Y3C2 (R-3m) by SevenNet-l3i5 (machine-learned potential) -> formation energy -0.31 eV/atom
BaPdSn<sub>3</sub>, film, in (100) orientation,, t ≈ 10 Å, outermost Pd atoms replaced with Pt by r2SCAN meta-GGA -> computed band gap 0.00 eV
LaFeIn<sub>5</sub> (P4/mmm), neutral lanthanum-on-indium antisite defect (12-fold site), periodic cell with 28 atoms by HSE06 hybrid DFT (remark: not the ground state) -> density of states within about 0.4 eV of the Fermi level 0.368 states/eV per atom, spin polarisation near the Fermi level -5.30 %, net spin moment of the cell 10.31 μB, largest spin moment on one atom 2.892 μB
TiCo2Ni3Al4 (P4mm), Zn substituting for Al (site 2 of 4), 25% Zn by TPSS -> density of states within about 0.4 eV of the Fermi level 0.622 states/eV per atom
BaRh<sub>2</sub>Zn<sub>2</sub> (I4/mmm), cesium-for-barium substitution, 1 in every 5 substituted by DFT (PBEsol) -> density of states within about 0.4 eV of the Fermi level 0.596 states/eV per atom
V8Ru (I4/mmm) by MACE-MPA-0 (machine-learned potential) -> formation energy -0.16 eV/atom
Ca<sub>3</sub>Cu<sub>2</sub>Zn<sub>2</sub>P<sub>4</sub> (P-3m1) by r2SCAN meta-GGA -> lattice constant a 4.014 Å, lattice constant c 14.68 Å [observed: a = 4.034, c = 14.604 Å (diffraction)]
Hf<sub>2</sub>ZrTiSe<sub>8</sub> (C2/m), isolated sheet, 2-layer slab by rVV10 -> electron effective mass 0.39 m_e